Calculated properties

Q: What does HSE06 give for antimony on the phosphorus site (Sb_P) in Mg3Pb3P2TeO14 in No. 150 (1 in 4)?
A: The calculated widest gap near the Fermi level is 4.240 eV and the calculated gap between filled and empty levels is 4.240 eV.
In experiments on undoped Mg3Pb3P2TeO14 (trigonal, P321), the band gap is 4.96 eV.

Task: estimate the r2SCAN result for manganese on the nickel site (Mn_Ni) in NiBi in No. 63 (1 in 12).
Answer: lattice constant a 3.759 Å, lattice constant b 10.04 Å, lattice constant c 4.044 Å, mean distance from the doped site to its 9 nearest neighbours 2.833 Å and change in volume per atom 2.143 %

Task: estimate the SevenNet-l3i5+D3(BJ) (machine-learned potential) result for the Rb2ReI6 (111) surface in No. 225 (6.5 Å film) (remark: not the ground state).
Answer: surface energy 0.1 J/m²

Task: estimate the vdW-DF-C09 result for the (001) face of marrite (AgPbAsS3) (3.6 Å film).
Answer: electron affinity 3.6 eV

Q: What does HSE06 give for the (100) surface of Y2Pt2In in P4/mbm (7.7 Å film)?
A: The calculated band gap is 0.0 eV.

Q: What does r2SCAN give for a neutral fluorine interstitial (F_i) in BaLa2S4 in No. 63 (28-atom cell)?
A: The largest shift of a host atom is 0.433 Å.

Task: estimate the PBEsol result for GdNiO3 in No. 62.
Answer: lattice constant a 5.453 Å, lattice constant b 7.410 Å, lattice constant c 5.202 Å, density 8.340 g/cm³, mean distance to the nearest neighbour 1.996 Å and shortest distance between two atoms 1.912 Å
In experiments on GdNiO3 (Pnma), a = 5.49, b = 7.512, c = 5.26 Å (powder, 303 K, synchrotron X-ray diffraction, on the paper's own axes).

Task: estimate the r2SCAN result for a neutral titanium vacancy defect (Vac_Ti) in Ti2MoAu in No. 225 (32-atom cell).
Answer: density of states within about 0.4 eV of the Fermi level 0.740 states/eV per atom

Task: estimate the WC result for the PbN3Br (010) surface in No. 62 (4.2 Å film).
Answer: electron affinity 3.4 eV

Q: What does r2SCAN+D3(BJ)-ATM+SOC give for a neutral Zr-on-Nb antisite (site 2 of 2) in ZrNb2N3 in R32 (48-atom cell)?
A: The density of states within about 0.4 eV of the Fermi level is 0.328 states/eV per atom.

Task: estimate the PBEsol result for Ba4Cu4Co2O4SeS3 in No. 38.
Answer: volume 17 Å³ per atom

Q: What does HSEsol+SOC give for the Ca3Pd4Bi2 (110) surface in No. 12 (8.4 Å film)?
A: The calculated band gap is 0.0 eV.

Task: estimate the SCAN+rVV10 result for the (11-20) surface of SrNiTeO6 in P312 (7.5 Å film) (remark: doubtful: the cells may be in different spin or electronic states, so their differences needn't come from the stated change).
Answer: electron affinity 5.9 eV

Q: What does r2SCAN+D3(BJ) give for a two-dimensional (2D) nanosheet of ZrVSe4 in No. 10 (2 layers)?
A: The work function is 5.8 eV.

Q: What does r2SCAN give for Nb8FeCo7Si8 in No. 42 (close pair)?
A: The shortest distance between the two Fe atoms is 3.978 Å.

Q: What does PET-OMat-S (machine-learned potential) give for a neutral magnesium-on-yttrium antisite defect (Mg_Y) in MgY3N in No. 221 (40-atom cell, from the pure elements)?
A: The formation energy is 0.9 eV.